Calculations on O substituting for N (next to 1 Hf and 5 Zr) in HfZr3CN3 (space group I4mm) (16.7% O) with GGA-PBE yield a DOS within ~0.4 eV of E_F of 0.281 states/eV per atom. Calculations on AgAuPb8 (space group C222) with MS2 yield a DOS within ~0.4 eV of E_F of 0.465 states/eV per atom. Calculations on C15 TiCo2 (space group Fd-3m) with r2SCAN meta-GGA yield a DOS within ~0.4 eV of E_F of 1.296 states/eV per atom. With TPSS, we obtain for Hf2Ta3Nb3C8 (space group Cm) a DOS within ~0.4 eV of E_F of 0.314 states/eV per atom. With GGA-PBE, we obtain for CrMo2B12 (space group Immm) a DOS within ~0.4 eV of E_F of 0.118 states/eV per atom. Calculations on L12 Pt3Pb with rev-vdW-DF2 yield a DOS within ~0.4 eV of E_F of 0.362 states/eV per atom. With GGA-PBEsol, we obtain for ordered Ta0.5Nb0.5N (space group P-6m2) a DOS within ~0.4 eV of E_F of 0.190 states/eV per atom. With r2SCAN meta-GGA, we obtain for a neutral Ti-on-Ta antisite (Ti_Ta) (15-fold site) in Ti3Ta2Si3 (space group Ama2) (32-atom host supercell) a DOS within ~0.4 eV of E_F of 0.687 states/eV per atom. Calculations on ScTaB4 (space group Pmmm) (under -1.5% of biaxial strain in the (001) plane ({10-10} on the underlying hexagonal axes)) with GGA-PBE yield a DOS within ~0.4 eV of E_F of 0.114 states/eV per atom. Calculations on Ge-site P (P_Ge) (site 3 of 4) in ordered Sn0.125Si0.375Ge0.5 (space group P3m1) (on 1 of 16 sublattice sites) with AM05 yield a DOS within ~0.4 eV of E_F of 0.133 states/eV per atom. With GGA-PBE, we obtain for Al substituting for Ge (next to 1 Mo, 5 Si and 4 W) in W2MoGe2Si4 (space group Cm) (1 in 6) a DOS within ~0.4 eV of E_F of 0.192 states/eV per atom. With GGA-PBEsol, we obtain for a neutral Cr vacancy (V_Cr) in TaMo2CrN4 (space group P3m1) (32-atom host supercell) (remark: doubtful: the cells may be in different spin or electronic states, so their differences needn't come from the stated change) a DOS within ~0.4 eV of E_F of 0.313 states/eV per atom, a spin polarization near E_F of 10.55 %, a total spin moment per cell of 2.422 Bohr magnetons and a maximum local spin moment of 0.672 Bohr magnetons. With optB88-vdW, we obtain for HgBa2CuO4 (space group P4/mmm) a DOS within ~0.4 eV of E_F of 0.095 states/eV per atom. Calculations on Ni-site Pt (Pt_Ni) in CoNiGeSi3 (space group R3m) (on 1 of 4 sublattice sites) with GGA-PBE yield a DOS within ~0.4 eV of E_F of 0.242 states/eV per atom. Calculations on Pd-site Ni (Ni_Pd) in LiPdAl2 (space group Fm-3m) (Ni doping level: 25%) with r2SCAN meta-GGA (remark: doubtful) yield a DOS within ~0.4 eV of E_F of 0.210 states/eV per atom. With rev-vdW-DF2, we obtain for Te-site Sb (Sb_Te) in Hf2ZrSe5Te (space group P3m1) (on 1 of 4 sublattice sites) a DOS within ~0.4 eV of E_F of 0.194 states/eV per atom. With r2SCAN meta-GGA, we obtain for a neutral Mg vacancy (V_Mg) in MgGa3 (space group P63/mmc) (24-atom host supercell) (remark: doubtful) a DOS within ~0.4 eV of E_F of 0.395 states/eV per atom. With GGA-PBE, we obtain for Hf2ZrTa3N6 (space group P-62m) a DOS within ~0.4 eV of E_F of 0.349 states/eV per atom, a G_H of 170.4 GPa, an isotropic Young's modulus in the Voigt–Reuss–Hill (VRH) scheme of 427.7 GPa, a frequency of the highest optical mode at Γ in the computed cell of 644.1 cm^-1 and a ΔE_mix vs. P-6m2 ZrTaN2 and P-6m2 HfTaN2 of -0.130 meV/atom. With GGA-PBE, we obtain for CsTeSeO6 (space group Imma) a DOS within ~0.4 eV of E_F of 0.089 states/eV per atom. Calculations on rock salt aluminium arsenide with DFT-LDA yield a DOS within ~0.4 eV of E_F of 0.354 states/eV per atom. Calculations on a sheet of TaMoS4 with r2SCAN meta-GGA yield a DOS within ~0.4 eV of E_F of 0.396 states/eV per atom. With GGA-PBEsol, we obtain for a neutral Ge-on-Sn antisite (Ge_Sn) in GeSiCSn (space group P3m1) (36-atom host supercell) a DOS within ~0.4 eV of E_F of 0.105 states/eV per atom. Calculations on KLaMoO4 (space group P4/nmm) with r2SCAN meta-GGA yield a DOS within ~0.4 eV of E_F of 0.362 states/eV per atom, a spin polarization near E_F of 72.99 % and a maximum local spin moment of 0.599 Bohr magnetons. With GGA-PBE, we obtain for TaMo3S4Se4 (space group P3m1) a DOS within ~0.4 eV of E_F of 0.210 states/eV per atom. Calculations on Co2Ag2Si3Ge (space group Pm) with r²SCAN+rVV10 yield a DOS within ~0.4 eV of E_F of 0.376 states/eV per atom. Calculations on TiOsP (space group P-62m) with LAK yield a DOS within ~0.4 eV of E_F of 0.534 states/eV per atom. With DFT-LDA, we obtain for beta-cobalt metal a DOS within ~0.4 eV of E_F of 1.228 states/eV per atom, a spin polarization near E_F of -45.38 % and a maximum local spin moment of 1.621 Bohr magnetons. In experiments on Co (cubic close-packed (fcc), nanocrystalline, Fm-3m), the ordered moment is 1.8 μB (film, 21.6 nm, for Co, 300 K, SQUID magnetometry). With r2SCAN meta-GGA, we obtain for Cd substituting for Zn in Th2Zn (space group I4/mcm) (25% Cd) a DOS within ~0.4 eV of E_F of 1.043 states/eV per atom. With r2SCAN meta-GGA, we obtain for FeCo3Ni4B4 (space group Amm2) a DOS within ~0.4 eV of E_F of 0.649 states/eV per atom, a spin polarization near E_F of -41.33 %, a maximum local spin moment of 2.782 Bohr magnetons and a ΔE_mix vs. Fmmm FeNiB and Fmmm CoNiB of -13.02 meV/atom. With r2SCAN meta-GGA, we obtain for Hf-site Ta (Ta_Hf) in Hf2GeSiTe2 (space group P-4m2) (on 1 of 8 sublattice sites) a DOS within ~0.4 eV of E_F of 0.217 states/eV per atom. With PBE+D3(BJ), we obtain for ordered PtS0.75Se1.25 (space group P3m1) a DOS within ~0.4 eV of E_F of 0.217 states/eV per atom. Calculations on a neutral Mo vacancy in TaWMo2Se8 (space group P-6m2) (36-atom cell) with PBE+D3(BJ) yield a DOS within ~0.4 eV of E_F of 0.464 states/eV per atom.